DFT results

| crystal | symmetry | system | theory | computed band-gap energy [eV] | measured |
|---|---|---|---|---|---|
| ZrSiO4 | I41/amd | +2% biaxial strain in the (110) plane | HSEsol | 6.29 | unstrained ZrSiO4 (body-centred tetragonal, I41/amd): band gap = 6.5 eV (approximate experimental value) |
| Cu2ZnGeTe4 | Ama2, orthorhombic | - | BLYP | 0.00 | - |
| Lu2Pb2O7 | Fd-3m, cubic | - | rSCAN | 1.36 | - |
| Ag3GeF7 | R3m, rhombohedral | -1.5% [11-20] uniaxial strain | GW (G0W0 from HSE06) | 3.96 | - |
| Cu2PdAuSn2 | P4/nmm, tetragonal | - | HSEsol | 0.00 | - |
| Pt5Sn2 | P4/mmm, tetragonal | - | optB86b-vdW | 0.00 | - |
| K2UF6 (potassium hexafluorouranate(IV)) | P-62m, hexagonal | - | HSE | 3.49 | - |
| Ag3AlGa2S6 | P31c, trigonal | under uniaxial strain of +2.4% in the [11-20] direction, other dimensions fixed | B1WC | 2.06 | - |
| tetragonal AIS | - | - | MN12-SX | 1.24 | band gap = 1.87 eV (chalcopyrite, 300 K) |
| SrLu2HfO6 | R-3, rhombohedral | (0001)-plane biaxial strain: -1% | HSE | 5.78 | - |
| HfFeSi | P4/nmm, tetragonal | - | HSE | 0.00 | - |
| CaHgPH | P63mc, hexagonal | - | DD-RSH-CAM | 1.34 | - |
| MgZr4N5 | Immm | +1.5% biaxial strain in the (001) plane | HSE | 0.00 | - |
| LaSc3As4Se4 | Pm, monoclinic | (010)-plane biaxial strain: +0.75% | evGW0@r2SCAN | 0.41 | - |
| In3PAs2 | Imm2, orthorhombic | (001)-plane biaxial strain: -1.6% | GGA-PBEsol | 0.00 | unstrained In3PAs2 (alloy, F-43m): band gap = 0.7 eV (0 K, transmission edge and photoluminescence) |
| CeZnIn | P63/mmc, hexagonal | (11-20)-plane biaxial strain: +0.75% | HSEsol | 0.00 | - |
| AgTlS2 | Amm2 | - | HSEsol | 0.00 | AgTlS2 (phase not stated): band gap = 1.1 eV |
| Y2Ga2Ge2N | I4/mmm, tetragonal | at the lattice parameters of Y2Sc2Ge2N | optB88-vdW | 0.00 | - |
| Ca2LaScCu2Se6 | Pm, monoclinic | - | MVS | 0.90 | - |
| HfZrSeO5 | Pm | -0.5% uniaxial strain along [010] | r2SCAN+D3(BJ) | 1.13 | - |
| NiVO4 | P2/c, monoclinic | -0.75% [010] uniaxial strain | GGA-PBEsol | 0.00 | - |
| Ne | Im-3m | +2% biaxial strain in the (001) plane | HSE06+D3 | 14.69 | unstrained Ne (solid, Fm-3m): band gap = 21.6 eV |
| Au3In3S3Te2Se | Cm, monoclinic | - | vdW-DF3-opt2 | 0.00 | - |
| PtBr2I2 | Cmmm, orthorhombic | - | HSEsol | 0.92 | - |